compound  space group  system  experiment  method  remark  result
RuSiZr  P-62m  -  -  WC  -  electronic density of states near the Fermi level (within about 0.2 eV) 0.469 states/eV per atom
WNi4Ag3  I4/mmm  on the lattice of WPt4Ag3  -  HSEsol  -  electronic density of states near the Fermi level (within about 0.2 eV) 0.407 states/eV per atom
Rb  Im-3m  -  shear modulus = 0.91 GPa (bcc), Young's modulus = 2.3 GPa, C11 = 3.42 GPa (6 K), C12 = 2.5 GPa (bcc, 298 K)  vdW-DF  -  electronic density of states near the Fermi level (within about 0.2 eV) 0.775 states/eV per atom; ⟨vF⟩ 8.030 10⁵ m/s; Voigt–Reuss–Hill shear modulus 1.87 GPa; Young's modulus (Voigt–Reuss–Hill average) 5.12 GPa; elastic modulus C11 7.51 GPa; elastic modulus C12 6.17 GPa
CuMn3  Pmmn  uniaxial strain ∥ [001]: -1.5%  -  GGA-PBEsol  doubtful  electronic density of states near the Fermi level (within about 0.2 eV) 1.058 states/eV per atom; spin polarization ratio near the Fermi energy 14.39 %; maximum local spin moment 1.043 μ_B; ΔE vs. the undeformed cell 5.368 meV per atom; applied uniaxial stress (σ > 0 for tension) -6.555 GPa
Ag3Sn  Fm-3m  -  -  r²SCAN  -  electronic density of states near the Fermi level (within about 0.2 eV) 0.219 states/eV per atom; ⟨vF⟩ 12.11 10⁵ m/s; elastic modulus C11 84.03 GPa; elastic modulus C12 88.14 GPa; elastic modulus C44 44.10 GPa
Ce2Cl2Ge  P-3m1  at a pressure of 8 GPa  -  PBEsol+SOC  -  electronic density of states near the Fermi level (within about 0.2 eV) 2.804 states/eV per atom; maximum local spin moment 0.696 μ_B; largest single-atom μ_orb (magnitude) 0.661 μ_B
CdPd2Pt5  I4/mmm  -  -  TASK  -  electronic density of states near the Fermi level (within about 0.2 eV) 1.078 states/eV per atom
BiGaNi2O6  R3  under biaxial strain of -3.6% in the (11-20) plane, other dimensions fixed  -  GGA-PBEsol  -  electronic density of states near the Fermi level (within about 0.2 eV) 0.361 states/eV per atom; spin polarization ratio near the Fermi energy -17.72 %; maximum local spin moment 0.911 μ_B; ΔE vs. the undeformed cell 32.90 meV per atom; average in-plane stress (tensile positive) -15.19 GPa
IrTi  Pm-3m  -  -  GGA-PBEsol  -  electronic density of states near the Fermi level (within about 0.2 eV) 1.690 states/eV per atom
WAl8  I4/mmm  +1% biaxial strain in the (001) plane  -  rev-vdW-DF2  -  electronic density of states near the Fermi level (within about 0.2 eV) 0.485 states/eV per atom
Nb3V  Cmcm  -3% [001] uniaxial strain, lateral dimensions fixed  -  r²SCAN  -  electronic density of states near the Fermi level (within about 0.2 eV) 1.396 states/eV per atom; ΔE vs. the undeformed cell 13.23 meV per atom; applied uniaxial stress (σ > 0 for tension) -8.228 GPa
ordered Hf0.5Zr0.5Mn2  F-43m  tetrahedral magnetic structure  -  GGA-PBEsol  -  electronic density of states near the Fermi level (within about 0.2 eV) 1.726 states/eV per atom; maximum local spin moment 0.093 μ_B; energy difference ΔE with respect to the FM-initialised solution 23.27 meV per Mn atom
Ga2Pt4ScTa  P-6m2  at a pressure of 9 GPa  -  LDA  -  electronic density of states near the Fermi level (within about 0.2 eV) 0.441 states/eV per atom
Ta5W2  C2/m  -1.5% biaxial strain in the (001) plane  -  HSE  -  electronic density of states near the Fermi level (within about 0.2 eV) 0.710 states/eV per atom; ΔE vs. the undeformed cell 9.859 meV per atom; average in-plane stress (tensile positive) -6.161 GPa
Al4AsN2Sb  Pmm2  +2% (100) biaxial strain  -  optB88-vdW  -  electronic density of states near the Fermi level (within about 0.2 eV) 0.218 states/eV per atom
CrMnP2  P63/mmc  -  -  WC  -  electronic density of states near the Fermi level (within about 0.2 eV) 0.633 states/eV per atom; spin polarization ratio near the Fermi energy -5.75 %; maximum local spin moment 1.256 μ_B